r2SCAN run on InCuSn (space group F-43m) finished: intrinsic resistivity at 300 K = 8.0 uOhm cm
r2SCAN-L run on Ni3In (space group Pm-3m), +2% uniaxial strain along [110], other dimensions held finished: total magnetic moment per atom = 0.20 Bohr magnetons per atom
AM05 run on NiZrF6 (space group Fm-3m), +1.5% biaxial strain in the (001) plane finished: max. atomic spin moment ms = 1.711 μB, E(ε) − E(0) = 5.086 meV per atom, avg. in-plane stress (+ = tension) = 3.155 GPa
PBEsol+D3(BJ) run on germanium tetrafluoride (GeF4) (space group I-43m) finished: cell volume per atom = 15.0 Å^3/atom; vs lab value: volume 16.50 Å³/atom (diffraction)
PBEsol run on ScNi2Ga2 (space group I4/mmm) finished: lowest optical phonon frequency at Γ (imaginary shown as negative) = 121.2 1/cm
PET-OMAD-S (machine-learned potential) run on m-hafnium oxide, at 6 GPa (remark: without LO-TO splitting) finished: highest phonon wavenumber at q = 0 (without LO–TO splitting) = 760 1/cm; vs lab value: HfO2 (P21/c) at ambient pressure: highest zone-centre phonon 773 cm⁻¹ (Raman scattering)
PET-MAD-S 1.6 (machine-learned potential) run on TaIrCu2 (space group I4/mmm) finished: formation energy per atom = -0.20 eV/atom
optB88-vdW run on Co4AlIn2Ge (space group Pmmm), +1.5% biaxial strain in the (001) plane finished: N(E) within ~0.2 eV of EF = 0.520 states/eV per atom, near-EF spin polarization = 30.44 %, max. atomic spin moment ms = 0.603 μB